Simulation summary

When the ordered Ge0.5Si0.5O2(100) surface in No. 113 (8.5-Å-thick slab) is calculated with PBE0@PBE, the calculated lowest direct band-gap energy E_dir is 5.833 eV. We ran PBE+D3(BJ) on a 2D slab of Janus PtSSe in No. 156 (layer count 1) and found that its calculated lowest direct band-gap energy E_dir is 1.641 eV. Experimentally, BN (hexagonal (layered), P63/mmc) has a smallest direct gap of 6.42 eV (film, 300 K, photocurrent excitation spectroscopy). When a 2D slab of boron nitride in No. 187 (4-layer-thick film) is calculated with HSE06@PBE, the calculated lowest direct band-gap energy E_dir is 5.812 eV. As measured, AlSb (F-43m) has a smallest direct gap of 2.3 eV. When zinc-blende aluminium antimonide is calculated with LAK, the calculated lowest direct band-gap energy E_dir is 1.906 eV. We ran DFT-PBE on the Ga3Al2As2Sb3(11-20) surface in No. 160 (4.3-Å-thick slab) and found that its calculated lowest direct band-gap energy E_dir is 1.466 eV. In the lab, SnO (P4/nmm) shows a smallest direct gap of 2.5 eV. When tin(II) oxide in No. 31 is calculated with revTPSS, the calculated lowest direct band-gap energy E_dir is 1.796 eV. We ran DFT-PBE on a (110)-oriented film of indium monoarsenide (ca. 9 Å thick) and found that its calculated lowest direct band-gap energy E_dir is 0.873 eV. We ran DFT-PBE on the (110) surface of SnGeO4 in I41md (4.7 Å film) and found that its calculated lowest direct band-gap energy E_dir is 2.032 eV. In the lab, bulk AgCl (Fm-3m) shows a smallest direct gap of 5.1 eV (roughly, at an unstated temperature, from the absorption edge). We ran DFT (LDA) on the rock-salt silver monochloride(001) surface (21.8-Å-thick slab) and found that its calculated lowest direct band-gap energy E_dir is 2.018 eV. When the (11-20) surface of MgScAlO4 in R3m (8.1 Å film) is calculated with DFT-PBE, the calculated lowest direct band-gap energy E_dir is 3.707 eV. When the Si3Ge2Sn(010) surface in No. 44 (6.0-Å-thick slab passivated with hydrogen) is calculated with DFT-PBEsol, the calculated lowest direct band-gap energy E_dir is 1.008 eV. We ran HSE06@PBE on norsethite BaMgC2O6 in No. 166 and found that its calculated lowest direct band-gap energy E_dir is 6.224 eV. In experiments on bulk CdIn2Se4 (α, P-42m), the smallest direct gap is 1.73 eV (absorption edge). When the cadmium indium selenide(101) surface in No. 121 (15.5-Å-thick slab) is calculated with HSE06@PBE, the calculated lowest direct band-gap energy E_dir is 1.631 eV. We ran HSE06@PBE on the LaSO(110) surface in No. 64 (8.2-Å-thick slab) and found that its calculated lowest direct band-gap energy E_dir is 3.090 eV. In experiments on bulk ZnS (2H, P63mc), the band gap is 3.91 eV (2 K, gap at Gamma). When the wurtzite zinc monosulfide(10-10) surface in No. 186 (6.6-Å-thick slab) is calculated with HSE06@PBE, the calculated lowest direct band-gap energy E_dir is 3.559 eV. When MgTa2O6 (P42/mnm) is measured, the optical gap is 4.28 eV (at an unstated temperature, from the absorption edge in transmission, on a single crystal). When magnesium ditantalate in No. 136 is calculated with HSE06@PBE, the calculated lowest direct band-gap energy E_dir is 4.821 eV. We ran HSE06@PBE on a 2D slab of ordered SnS0.5Se0.5 in No. 38 (layer count 1) (remark: doubtful) and found that its calculated lowest direct band-gap energy E_dir is 1.531 eV. When the Sn2SiGe3(11-20) surface in No. 156 (8.4-Å-thick slab passivated with hydrogen) is calculated with DFT-PBE, the calculated lowest direct band-gap energy E_dir is 1.166 eV. When the Cd3Se2Te(11-20) surface in No. 156 (4.5-Å-thick slab) is calculated with HSE06@PBE, the calculated lowest direct band-gap energy E_dir is 2.608 eV. We ran DFT-PBEsol on the LaSi2NbO8(100) surface in No. 119 (10.3-Å-thick slab) and found that its calculated lowest direct band-gap energy E_dir is 2.558 eV. We ran HSE06@PBE on the LiBeBO3(010) surface in No. 2 (11.9-Å-thick slab) and found that its calculated lowest direct band-gap energy E_dir is 6.460 eV. We ran DFT-HSE06 on a (001)-oriented film of lead monoselenide (ca. 9 Å thick) and found that its calculated lowest direct band-gap energy E_dir is 1.338 eV. We ran DFT-PBE on Cd2PI in No. 156 (remark: doubtful: the gap is so narrow that the bands may be crossed or inverted) and found that its calculated lowest direct band-gap energy E_dir is 0.127 eV. When the ordered Ge0.75Si0.25(11-20) surface in No. 160 (11.8-Å-thick slab passivated with hydrogen) is calculated with HSE06@PBE, the calculated lowest direct band-gap energy E_dir is 1.496 eV.